DFT results

ordered Hf<sub>0.5</sub>Ti<sub>1.5</sub>N [No. 38] by HSE06 -> computed E<sub>gap</sub> 0.00 eV
RbNa2Sc3Se6 [Cm] by HSE06 -> computed E<sub>gap</sub> 2.34 eV
Sc3LuO6 [P3m1] by HSE06 -> computed E<sub>gap</sub> 5.16 eV
TiV<sub>2</sub>N [No. 129] by PBEsol+DMFT -> computed E<sub>gap</sub> 0.00 eV
cubic BaF2 [Fm-3m] by PBEsol+D3 -> computed E<sub>gap</sub> 6.63 eV [measured: band gap = 10.5 eV]
Na<sub>2</sub>ZnSnSeTe<sub>3</sub> [No. 8] by HSE06 -> computed E<sub>gap</sub> 0.95 eV
NaCd2InSe2S2 [Fmm2] by HSE06 -> computed E<sub>gap</sub> 2.19 eV
Hf<sub>2</sub>ZrMoC<sub>4</sub> [No. 47] by r2SCAN -> computed E<sub>gap</sub> 0.00 eV
Ba<sub>2</sub>Cu<sub>2</sub>Cd<sub>2</sub>S<sub>5</sub> [No. 12], uniaxial [001] strain of +2%, laterally clamped by r2SCAN -> computed E<sub>gap</sub> 1.44 eV [measured: unstrained Ba2Cu2Cd2S5 (C2/m): band gap = 2.21 eV (UV-vis diffuse reflectance)]
CuAg<sub>3</sub>In<sub>2</sub> [No. 10] by HSE06 -> computed E<sub>gap</sub> 0.00 eV
MgLaCuAu [No. 160], lattice parameters set to MgLaPtAu values by PBEsol -> computed E<sub>gap</sub> 0.00 eV
CaInLiS<sub>3</sub> [No. 12] by DD-r2SCANH+SOC -> computed E<sub>gap</sub> 2.91 eV